First-principles data

rev-vdW-DF2 predicts that a two-dimensional (2D) nanosheet of SnPtSSe3 in No. 6 (layer count 2) has a theoretical band gap of 0.83 eV. In the lab, SnO2 (Pbcn) shows a band gap of 3.74 eV (film, optical transmission). PBE gives alpha-PbO2-type SnO2 in Pbcn a theoretical band gap of 0.99 eV. LDA predicts that Hf2ZrSTe3Se2 in Cm has a theoretical band gap of 0.00 eV. Measurements on In0.5Ga0.5As (alloy) find a band gap of 0.8 eV (polycrystal, 100 K, direct, n = 5e16 to 2.5e18 cm-3, photoconductivity). r2SCAN predicts that ordered In0.5Ga0.5As in No. 8 has a theoretical band gap of 0.15 eV. PBEsol gives a (100)-cut slab of NiSb2 (nickel diantimonide) (≈10-Å-thick layer) a theoretical band gap of 0.00 eV. rSCAN predicts that TiCo6Si6 in P6/mmm has a theoretical band gap of 0.00 eV. PBEsol gives the (100) surface of alpha-TiO in C2/m (9.7 Å film) a theoretical band gap of 0.00 eV. PBEsol predicts that the cubic CsO4Cl(001) surface (16.2 Å thick) has a theoretical band gap of 5.33 eV. When CuGa0.5Al0.5O2 (alloy, R-3m) is measured, the band gap is 2.84 eV (optical absorption). PBE+D3(BJ) predicts that ordered CuGa0.5Al0.5O2 in No. 58 has a theoretical band gap of 1.32 eV. When bulk Ag3PS4 (Pmn21) is measured, the band gap is 2.43 eV (powder, diffuse reflectance). PBE predicts that a (100)-oriented surface of Ag3PS4 (silver tetrathiophosphate) in No. 31 (11.3 Å thick) has a theoretical band gap of 1.78 eV. PBEsol gives a (001)-cut slab of ScN (scandium mononitride) (ca. 14 Å thick, outermost scandium exchanged for titanium) a theoretical band gap of 0.00 eV. As measured, bulk SrSe (NaCl type, Fm-3m) has a band gap of 3.81 eV (single crystal, 2 K, indirect, X conduction band to Γ valence band). PBEsol predicts that the rock-salt strontium selenide(110) surface (13.2 Å thick) has a theoretical band gap of 1.83 eV. LDA (VWN) gives Ti3Nb2N5 in No. 71 a theoretical band gap of 0.00 eV. HSE06 predicts that the hexagonal lithium phosphide(10-10) surface in No. 194 (10.9 Å thick) has a theoretical band gap of 0.87 eV. In the lab, bulk Si3N4 (amorphous) shows a band gap of 5.0 eV (stoichiometric). HSE06 gives the β-silicon nitride(0001) surface (5.8 Å thick) a theoretical band gap of 3.68 eV. r2SCAN gives ordered InAlSe0.5S2.5 in No. 5 a theoretical band gap of 1.85 eV. Experiment gives ZnIn2S4 (Fd-3m) a band gap of 2.4 eV (spinel, 80 K, photoluminescence and resonant Raman). HSE06@PBE gives cubic indium zinc sulfide a theoretical band gap of 2.22 eV. PBE0 predicts that the ordered In0.6Ga0.4As(100) surface in No. 44 (4.2 Å thick) has a theoretical band gap of 2.84 eV. When SnS2 (P-3m1) is measured, the band gap is 2.27 eV (monolayer). HSEsol predicts that a two-dimensional (2D) nanosheet of 2H-tin(IV) sulfide in No. 164 (layer count 2) has a theoretical band gap of 2.28 eV. PBE gives Cs4NaAgTa2S8 in No. 22 a theoretical band gap of 2.49 eV. PBE gives the (110) surface of TaRu2Al in P4/mmm (8.8 Å film) a theoretical band gap of 0.00 eV. vdW-DF-C09 predicts that a sheet of MgSn3O4 in I4mm (1 layer) has a theoretical band gap of 2.76 eV. PBEsol gives a (110) film of PbSnTe2 (about 10 Å thick ({100} on the underlying cubic axes), with Ge for the outermost Sn) a theoretical band gap of 0.37 eV. PBE predicts that BaPbZr2O6 in No. 123 has a theoretical band gap of 3.33 eV. When W0.5Mo0.5SSe (alloy, P63/mmc) is measured, the optical gap is 1.74 eV (nanostructure, UV-Vis absorbance). LDA predicts that ordered W0.5Mo0.5SSe in No. 8 has a theoretical band gap of 0.80 eV. HSE06 predicts that ordered Hf0.25Zr0.25Ti0.5O2 in No. 8 has a theoretical band gap of 4.26 eV. PBE predicts that the (010) surface of HfWO4 in Pmmm (10.3 Å film) has a theoretical band gap of 0.00 eV. r2SCAN gives Sr3ZrTi2O9 in No. 65 a theoretical band gap of 2.58 eV. In the lab, Ga0.5In0.5Sb (alloy, F-43m) shows a band gap of 0.43 eV. HSE03 gives InGaSb2 in P3m1 a theoretical band gap of 0.00 eV. In experiments on bulk CdSnAs2 (I-42d), the band gap is 0.22 eV (polycrystal, 98% dense, thermal activation of high-temperature resistivity). PBE gives the (110) surface of chalcopyrite CdSnAs2 in I-42d (4.3 Å film) a theoretical band gap of 1.09 eV. LDA gives ordered BiSb3Se0.5S5.5 in No. 6 a theoretical band gap of 0.22 eV. Measurements on NaNO2 (Imm2) find an optical gap of 3.14 eV (293 K). HSE06 gives NaNO2 (sodium nitrite) in No. 44 a theoretical band gap of 4.40 eV.